DFT results

YIr2B2 (Fddd)
functional: DFT (PBEsol)
volume per atom: 14.3 A^3/atom
measured: volume = 14.40 Å³/atom (diffraction)

orthorhombic IrPtO4 (Cmmm, no. 65)
functional: SevenNet-l3i5 (machine-learned potential)
volume per atom: 11.4 A^3/atom

monoclinic CaBi2S4 (C2/m, no. 12)
functional: SevenNet-0 (machine-learned potential)
volume per atom: 28.7 A^3/atom

tetragonal Al7PSb6 (I-4m2, no. 119)
functional: SevenNet-0 (machine-learned potential)
volume per atom: 28.6 A^3/atom

rhombohedral BiAsSe3 (R3m, no. 160), at 3 GPa
functional: HSE06+D3(BJ)
volume per atom: 23.0 A^3/atom

BaLaNaS3 (Cmcm)
functional: PBE0
volume per atom: 27.4 A^3/atom

orthorhombic Sr2MgAs2 (Cmc2_1, no. 36)
functional: DFT (r2SCAN)
volume per atom: 28.9 A^3/atom

monoclinic Ag2NaInI4 (P2/m, no. 10)
functional: PET-MAD-S 1.6 (machine-learned potential)
volume per atom: 33.2 A^3/atom

ThCr2Si2-type GdIr2Si2, -1% biaxial strain in the (001) plane
functional: hybrid DFT (HSE06)
volume per atom: 16.2 A^3/atom

half-Heusler NaMgP (F-43m, no. 216)
functional: PET-OMAD-S+D3(BJ) (machine-learned potential)
volume per atom: 20.1 A^3/atom

Y2PdAg (P4/mmm), +2% biaxial strain in the (110) plane
functional: PET-OMat-S (machine-learned potential)
volume per atom: 23.4 A^3/atom

cubic VRuAuZn (F-43m, no. 216)
functional: BLYP
volume per atom: 15.6 A^3/atom

rhombohedral RbZn2BO3Br2 (R32, no. 155)
functional: DFT (PBEsol)
volume per atom: 23.1 A^3/atom

monoclinic Cu4ZnAl (C2/m, no. 12)
functional: DFT (PBEsol)
volume per atom: 12.1 A^3/atom

monoclinic Sr2PbSiCl2 (C2/c, no. 15)
functional: PET-MAD-S 1.6 (machine-learned potential)
volume per atom: 31.4 A^3/atom

monoclinic HgNO2 (mercury(I) nitrite) (P2_1/c, no. 14), at 3 GPa
functional: r2SCAN+D3(BJ)
volume per atom: 13.9 A^3/atom